Calculated properties

vdW-DF-C09 gives PdO2F [C2221, no. 20] an E_form of -0.83 eV atom⁻¹.
hybrid DFT (HSE06) gives Mg2ZnS2Se [Cmc21, no. 36] an E_form of -1.32 eV atom⁻¹.
vdW-DF-cx predicts that Rh3Zn2Sb [P-3m1, no. 164] (remark: doubtful: it includes the strain energy of another functional's geometry) has an E_form of -0.42 eV atom⁻¹.
PBEsol+D3(BJ) gives ordered InAs0.8Sb0.2 [Imm2, no. 44] (remark: doubtful: it includes the strain energy of another functional's geometry) an E_form of -0.09 eV atom⁻¹.
r²SCAN+D4 gives Hg2SiSeS3 [P1, no. 1] (remark: doubtful: it includes the strain energy of another functional's geometry) an E_form of -0.46 eV atom⁻¹.
optB88-vdW gives ordered Cd0.5Hg0.5S0.5Te0.5 [Cm, no. 8] an E_form of -0.34 eV atom⁻¹.
DFT (PBEsol) predicts that PbZnSeTe [Cc] has an E_form of -0.38 eV atom⁻¹.
SevenNet-l3i5 (machine-learned potential) predicts that LaLuY2O6 [Pm, no. 6] has an E_form of -3.49 eV atom⁻¹.
BLYP predicts that PbCd3Se2Te2 [Amm2, no. 38] (remark: doubtful: it includes the strain energy of another functional's geometry) has an E_form of -0.50 eV atom⁻¹.
rev-vdW-DF2 gives ordered TiS0.5Se1.5 [P-1, no. 2] (remark: doubtful: it includes the strain energy of another functional's geometry) an E_form of -1.21 eV atom⁻¹.
rev-vdW-DF2 predicts that HfZn3 [Pm-3m, no. 221] (remark: doubtful: it includes the strain energy of another functional's geometry) has an E_form of -0.20 eV atom⁻¹.
DFT (PBEsol) predicts that Zr2Se [P-3m1, no. 164] has an E_form of -0.88 eV atom⁻¹.
DFT (PBEsol) gives HfIr2Zn [Fm-3m, no. 225] an E_form of -0.69 eV atom⁻¹.
SOGGA11 predicts that ZnTl2SiSe4 [I-42m] (remark: doubtful: it relaxed to a cell whose proportions differ from the given one's by over 8%) has an E_form of -0.40 eV atom⁻¹.
SevenNet-0 (machine-learned potential) predicts that PtAl3 [Cmcm, no. 63] (remark: doubtful: it relaxed to a cell whose proportions differ from the given one's by over 8%) has an E_form of -0.54 eV atom⁻¹.
DFT (r2SCAN) predicts that In6AsSb5 [P3m1, no. 156] has an E_form of -0.25 eV atom⁻¹.
rVV10 gives W2TiMoTe8 [P-6m2, no. 187] an E_form of -0.16 eV atom⁻¹.
hybrid DFT (HSE06) gives RbAgBr2 [R-3m, no. 166] an E_form of -1.19 eV atom⁻¹.
hybrid DFT (HSE06) gives YScSeS [Pm, no. 6] an E_form of -1.99 eV atom⁻¹.
DFT (PBEsol) predicts that Ga4BP4Sb [R3m, no. 160] has an E_form of -0.09 eV atom⁻¹.
r²SCAN+D3(BJ) predicts that ordered In0.5Ga0.5I3 [C2, no. 5] has an E_form of -0.81 eV atom⁻¹.
DFT (r2SCAN) predicts that KZnHgGaSe4 [I-4, no. 82] has an E_form of -0.67 eV atom⁻¹.
DFT (r2SCAN) predicts that YIn3Cu4O8 [R-3m, no. 166] has an E_form of -1.66 eV atom⁻¹.
DFT (PBEsol) gives ScInSSe [R3m] an E_form of -1.25 eV atom⁻¹.
PET-OMAD-S (machine-learned potential) predicts that Cu2HgGeSe2Te2 [Fmm2, no. 42] has an E_form of -0.14 eV atom⁻¹.
MS-PBEl gives Sr2PdGa3 [P-6m2] an E_form of -0.58 eV atom⁻¹.
DFT (PBEsol) predicts that CoAlGe [P4/nmm, no. 129] has an E_form of -0.38 eV atom⁻¹.
BLYP predicts that CaMg2La [Fm-3m, no. 225] has an E_form of -0.14 eV atom⁻¹.
hybrid DFT (HSE06) predicts that CsKSb2SSe3 [P1] has an E_form of -0.77 eV atom⁻¹.
PET-OMAD-S (machine-learned potential) gives famatinite Cu3SbS4 [I-42m] an E_form of -0.26 eV atom⁻¹. In experiments on it, the formation enthalpy is -248 kJ/mol (powder, 298 K, EMF).
SCAN predicts that BaMoS4 [I41/a, no. 88] (remark: doubtful: it includes the strain energy of another functional's geometry) has an E_form of -1.19 eV atom⁻¹.
DFT (PBEsol) predicts that AlB3As4 [Cm] has an E_form of 0.03 eV atom⁻¹.